Simulation summary

Within HSE06, ordered Cd0.75Mg0.25Se (I-42m) is found to have a calculated density of 4.968 g/cm^3, an avg. NN distance r_NN of 2.610 angstrom, a lattice parameter a of 6.096 angstrom, a c of 12.19 angstrom and an average nearest-neighbor distance at the 4-coordinate Mg site of 2.581 angstrom.
Within r2SCAN, Li5CuO4 (C2/m) (-1.5% (100) biaxial strain, out-of-plane dimension fixed) is found to have a calculated energy gap of 1.4 eV.
Within BEEF-vdW, CsCdYF6 (P312) is found to have a volume per atom of 23 Å³ per atom.
BaCo2F6 (P-31m) was studied in LDA+U, where its magnetization M equals 0.7 μB per atom.
Al2Ga2SbAs3 (Pmm2) (-0.75% biaxial strain in the (001) plane) was studied in DD-RSH-CAM, where its calculated energy gap equals 1.2 eV.
Within HSE06, RbAuO2 (Cmcm) is found to have a formation energy per atom of -0.7 eV atom⁻¹.
Within LDA, ordered GaP0.4As0.6 (I-4m2) is found to have a volume per atom of 21 Å³ per atom.
Within r2SCAN, PbHgSn2Se4 (C2/m) is found to have a calculated energy gap of 0.0 eV.
Within PBEsol+DMFT, TaZrMn4 (F-43m) (at the lattice parameters of HfZrMn4) is found to have a largest lasting magnetic moment of any d shell in the paramagnetic regime of 0.880 μB, a max. d-shell μ_inst of 2.206 μB and a ratio of the quasiparticle effective mass to the band mass of 1.877.
Within optPBE-vdW, Sc2In2C (R-3m) is found to have a DOS within ~0.2 eV of E_F of 0.583 states/eV per atom.
Within r2SCAN, Tl2ZrCl4IBr (Cm) ((001) plane strained biaxially by +1.5%) is found to have a volume per atom of 33 Å³ per atom.
Within HSE06, BaPt3Ag2 (P6/mmm) is found to have a lowest zone-centre optic mode frequency (negative when imaginary) of 18.45 cm^-1.
Within PET-MAD-S 1.6 (machine-learned potential), CsRbHfBr6 (I-4) is found to have a G_Hill of 6.30 GPa, a Young's modulus (Voigt–Reuss–Hill average) of 16.11 GPa, a highest Γ-point phonon frequency of the simulation cell of 202.8 cm^-1, a mixing enthalpy with respect to I4/m Rb2HfBr6 and I4/m Cs2HfBr6 of 1.727 meV per atom, a ν (Hill average) of 0.279 and a polycrystalline P-wave velocity of 2.115 km s⁻¹.
Within HSE06+BSE, Rb2LiYF6 (Fm-3m) is found to have an E_B of the lowest-lying direct exciton of 1.918 eV, a lowest optically allowed excitonic transition energy of 7.678 eV and a n at 589 nm including e–h interaction of 1.545.
Within r2SCAN, Hf2N2S (P-3m1) is found to have a calculated E_g^dir of 2.316 eV.
Sc2Te2S (R-3m) was studied in vdW-DF-C09 (remark: without LO-TO splitting), where its highest optical phonon frequency at Γ equals 278 cm^-1.
Within PBEsol, ordered Zn0.25Hg0.75Te (R3m) is found to have a formation energy per atom of -0.2 eV atom⁻¹.
Within RS-DDH, Cd4HgZnS6 (P3m1) is found to have a calculated E_g^dir of 1.842 eV.
Within r2SCAN, VZrCN (P4/nmm) is found to have a DOS within ~0.2 eV of E_F of 0.431 states/eV per atom.
CdSe (Fm-3m) (-1.2% biaxial strain in the (110) plane) was studied in MS2, where its DOS within ~0.2 eV of E_F equals 0.218 states/eV per atom, its mean Fermi velocity ⟨v_F⟩ equals 3.484 10⁵ m/s, its energy relative to the unstrained structure equals 2.541 meV per atom and its average in-plane normal stress (+ tensile, − compressive) equals -1.468 GPa.
Within HSE06, lanthanum orthotantalate (C2/c) is found to have a calculated E_g^dir of 5.872 eV.
CaBeZnTe3 (P3m1) was studied in PBEsol, where its formation energy per atom equals -0.6 eV atom⁻¹.
Au2In2TeSe3 (P1) was studied in r2SCAN, where its average distance from Se to its 3 nearest neighbors equals 2.634 angstrom.
Within HSE06, LiMgVO4 (Cmcm) is found to have a calculated E_g^dir of 5.169 eV. Experimentally, it has a band gap of 3.43 eV (powder, UV-Vis diffuse reflectance).